compound, space group, case, theory, remark, result, expt.
CuYOSe, No. 129, at 10 GPa, LDA, -, volume 14.1 Å^3/atom, -
HfGeAs, No. 129, -, MS0, -, volume 18.1 Å^3/atom, -
BiSnHf2Sb2, No. 8, -, HSE06, -, volume 24.3 Å^3/atom, -
In4AsSb3, No. 156, -, r2SCAN+SOC, -, "near-Fermi-level density of states (DOS, window half-width ≈ 0.2 eV) 0.025 states/eV per atom", -
LiSeS7, No. 8, -, HSE06+D3(BJ), -, "near-Fermi-level density of states (DOS, window half-width ≈ 0.2 eV) 0.214 states/eV per atom", -
Cs2Na2ZrS3Se, P1, -, DD-r2SCANH, -, computed bandgap 5.29 eV, -
B3 BeS, -, +2% biaxial strain in the (110) plane, sX-LDA, without LO-TO splitting, maximum zone-center phonon frequency (no LO-TO splitting) 582 cm⁻¹, -
AlMn2B2 MAB phase, -, -1% uniaxial strain along [100], r2SCAN, -, "near-Fermi-level density of states (DOS, window half-width ≈ 0.2 eV) 0.313 states/eV per atom; spin polarisation near the Fermi level 69.24 %; maximum spin magnetic moment on a single atom 0.540 Bohr magnetons; strain energy 1.021 meV per atom; axial stress under uniaxial loading (tensile positive) -3.791 GPa", "unstrained AlMn2B2 (Cmmm): ordered moment 0.71 μB (for Mn, 1.6 K, neutron powder diffraction)"
Ni2ScLa, No. 38, -, GAM, -, "near-Fermi-level density of states (DOS, window half-width ≈ 0.2 eV) 0.827 states/eV per atom; Fermi-surface average of vF 2.954 10⁵ m/s", -
BaSnTeO6, P-6c2, on the lattice of BaGeTeO6, r2SCAN, -, mean distance to the closest neighbouring atom 2.001 Å; average distance from the Sn site to its 6 nearest neighbors 2.024 Å, -
AgBaGe, No. 187, -, LDA, -, "near-Fermi-level density of states (DOS, window half-width ≈ 0.2 eV) 0.954 states/eV per atom; Fermi-surface average of vF 3.128 10⁵ m/s; Drude ħω_p (rms average over x, y and z) 3.937 eV; in-plane Drude plasma frequency 4.515 eV; intraband plasma frequency ωp (E ∥ c) 2.394 eV; directionally averaged resistivity–mean free path product 15.25 10⁻¹⁶ Ω m²", -
Hg2Cd3ZnSe4Te2, No. 8, -, r2SCAN, -, "highest Γ-point phonon frequency of the simulation cell 182.6 cm⁻¹; E_mix (ref. Cd2HgSe2Te and Zn2HgSe2Te, both P3m1) 7.273 meV per atom", -
HgMgS2, No. 115, -1% uniaxial strain along [100], PET-OMAD-S (machine-learned potential), without LO-TO splitting, maximum zone-center phonon frequency (no LO-TO splitting) 347 cm⁻¹, -
RhLuH6, No. 166, -, SG4, -, volume 7.5 Å^3/atom, -
Tl2In, No. 139, -, HSE06, -, volume 29.1 Å^3/atom, -
AlW2, No. 139, -, PBEsol, -, volume 15.4 Å^3/atom, -
Al5CoY, No. 123, +2% uniaxial strain along [100], r2SCAN, -, volume 17.3 Å^3/atom, -
CrFe2ScN, P4/mmm, on the lattice of MoFe2ScN, r2SCAN, -, total magnetic moment per atom 0.47 μB/atom, -
Zn4SSe2Te, No. 115, -, HSE06, doubtful, direction-averaged hole mass mh (harmonic mean) 0.323 m_e, -
SnZnRb2Te4, No. 121, -, PBEsol, without LO-TO splitting, maximum zone-center phonon frequency (no LO-TO splitting) 196 cm⁻¹, -
VFeCoGa, F-43m, +0.8% biaxial strain in the (001) plane, PBEsol, -, minimum optical phonon frequency ω_min at the Γ point (imaginary modes negative) 206.0 cm⁻¹, -
ZnIn2Zr, No. 139, -, r2SCAN, -, phonon contribution to the basal-plane electrical resistivity at room temperature 29.79 μΩ cm; e-ph resistivity at room temperature (I ∥ c) 28.26 μΩ cm; electron-phonon mass enhancement parameter λ 0.555; conduction-electron mean free path at room temperature 4.337 nm, -
Pb3GeS3Se, No. 160, on the lattice of Pb3SnS3Se, HSE06, -, computed bandgap 1.05 eV, -
AuAgPt2, No. 10, -1% biaxial strain in the (001) plane, SOGGA, -, "near-Fermi-level density of states (DOS, window half-width ≈ 0.2 eV) 0.464 states/eV per atom; Fermi-surface average of vF 6.620 10⁵ m/s; strain energy 3.685 meV per atom; average in-plane stress (σxx + σyy)/2 (tensile > 0) -4.182 GPa", -